We ran DFT (PBE) on monoclinic double perovskite barium neodymium niobate in #12 and found that its net magnetic moment μ is 0.30 μB per atom. In the lab, unstrained ZnS (phase not stated) shows an electron mass of 0.28 m_e (300 K). When 6H-zinc sulphide (-3% (0001) biaxial strain) is calculated with GLLB-SC, the effective mass of electrons is 0.20 m0. We ran PET-OMAD-S (machine-learned potential) on Ga2AlBAs4 in P3m1 (-1.5% uniaxial strain along [1-100]) (remark: without LO-TO splitting) and found that its highest optical phonon frequency at Γ is 596 cm^-1. When Ba2MnIn2O6 in I4/mmm is calculated with PBE+U, the unit-cell parameter a is 3.916 Å and the unit-cell parameter c is 23.14 Å. We ran PBE+D3(BJ) on Al2SeS in #160 (remark: doubtful) and found that its unit-cell parameter c is 23.99 Å. We ran LAK on NaCl-type lanthanum nitride (applied [110]–[001] shear of +4.5%) and found that its computed energy band gap is 0.51 eV. When Ti8CN7 in #65 (+2% (001) biaxial strain) is calculated with GFN1-xTB (tight binding), the strain energy E_s is 9.221 meV per atom and the average in-plane stress (tensile positive) is 7.069 GPa. We ran DFT (PBE) on Sc2InAlO6 in P-6m2 (at 16 GPa) and found that its effective mass of electrons is 0.63 m0. When NbTa3C4 in #12 (+3% (001) biaxial strain) is calculated with r2SCAN meta-GGA, the unit-cell parameter a is 10.80 Å, the b-axis length is 3.254 Å, the unit-cell parameter c is 5.392 Å, the crystal density is 12.17 g/cm³, the mean NN distance is 2.224 Å and the distance from tantalum to the closest atom in its first coordination shell is 2.217 Å. When GeBi3SbTe7 in #156 (-1.2% (0001) biaxial strain) is calculated with rev-vdW-DF2, the effective mass of electrons is 0.11 m0. Experimentally, FeSi (P213) has a smallest direct gap of 0.07 eV (cubic FeSi (B20), single crystal, 7 K, spectroscopic ellipsometry). We ran RPBE on epsilon-iron monosilicide in #198 and found that its computed minimum direct energy gap is 0.186 eV. In the lab, Sb2Se3 (Pnma) shows a volume of 27.09 Å³/atom (diffraction). We ran PBE+D4 on Sb2Se3 in C2/m and found that its average volume per atom is 26.5 Å³/atom. When Cd8S3Se5 in #10 is calculated with PET-OMAD-S (machine-learned potential), the average volume per atom is 21.4 Å³/atom. Experiment gives NiWO4 (P2/c) an ordered moment of 2.25 μB (for Ni, by neutron diffraction, on a single crystal). When NiWO4 (nickel tungstate) in #13 (-0.75% uniaxial strain parallel to [001]) is calculated with DFT (PBEsol), the maximum site-projected spin moment is 1.541 μ_B, the strain energy E_s is 0.491 meV per atom and the uniaxial normal stress (compression negative) is -1.803 GPa. When PdReTe4 in P-3m1 is calculated with r2SCAN meta-GGA, the density of states N(E) averaged over approximately E_F ± 0.2 eV is 0.856 states/eV per atom. We ran DFT-LDA on In3B5N8 in #25 and found that its effective mass of electrons is 0.28 m0.